Q: What does DFT (r2SCAN) give for CaTi2O4 (space group Cmcm)?
A: The mean atomic volume is 10.7 A^3/atom.
When it is measured, the volume is 10.87 Å³/atom (diffraction).